CaLaZn (space group Cm) / r2SCAN / unit cell dimension a 5.178 angstrom / unit-cell edge length b 5.177 angstrom / c-axis length 7.332 angstrom / mass per unit volume 4.413 g/cm³ / mean NN distance 3.169 angstrom / average distance d_avg from La to the 4 nearest atoms 3.184 angstrom
YCoAl5 (space group P4/mmm), uniaxial strain ∥ [100]: +2% / HSE06 (remark: without LO-TO splitting) / maximum zone-center phonon frequency (no LO-TO splitting) 399 cm-1
K2MgGeTe4 (space group I-42m) / PBEsol / heat of formation -0.68 eV/atom
r-BN (space group R3m), +2% strain along [11-20], no Poisson relaxation / sX-LDA / theoretical band gap 4.90 eV; vs experiment: unstrained BN (3-layer polytype, R3m): optical gap = 5.95 eV (8 K, micro-photoluminescence)